Computed values

TaVPt6 [Cmmm, No. 65] by PBEsol+SOC -> net magnetic moment 0.08 μB per atom
ZrRhCoAl [F-43m, No. 216] by r²SCAN (remark: not the ground state) -> net magnetic moment 0.25 μB per atom
PbMnBr2I2 [C2/m, No. 12], on the lattice of PbCdBr2I2 by r2SCAN+rVV10 -> net magnetic moment 0.83 μB per atom
Sc2Co3Pt [R-3m, No. 166] by PBEsol -> net magnetic moment 0.45 μB per atom
Ba2NiTeO6 [Fm-3m, No. 225] by LDA (remark: not the ground state) -> net magnetic moment 0.20 μB per atom
CdMn2TiO6 [R3] by r²SCAN -> net magnetic moment 0.80 μB per atom
MoPt2Co [P4/mmm, No. 123] by r²SCAN -> net magnetic moment 0.61 μB per atom
Mn3Al2Sn [P-3m1, No. 164] by PBEsol -> net magnetic moment 0.75 μB per atom
FeGa2Te4 [P-42m, No. 111], -3.6% uniaxial strain along [001] by r²SCAN (remark: not the ground state) -> net magnetic moment 0.57 μB per atom
BiCrF6 [R-3, No. 148] by r2SCAN50 -> net magnetic moment 0.38 μB per atom
MnSnF6 [P-1, No. 2] by vdW-DF2 -> net magnetic moment 0.00 μB per atom
La2Mn2O3Te2 [Immm, No. 71] by LAK -> net magnetic moment 0.00 μB per atom
VAu4 [C2/m, No. 12] by PBEsol -> net magnetic moment 0.00 μB per atom [experiment: VAu4 (I4/m): saturation moment per atom = 0.2013 μB (pulsed-field magnetization)]
NiSnF6 [R-3], -3% uniaxial strain along [0001], other dimensions held by PBEsol -> net magnetic moment 0.25 μB per atom
Zr2FeHg [P4/mmm] by HSE06 (remark: doubtful: it relaxed to a cell whose proportions differ from the given one's by over 8%) -> net magnetic moment 0.21 μB per atom
Fe2BiSbO8 [Immm, No. 71] by LDA -> net magnetic moment 0.00 μB per atom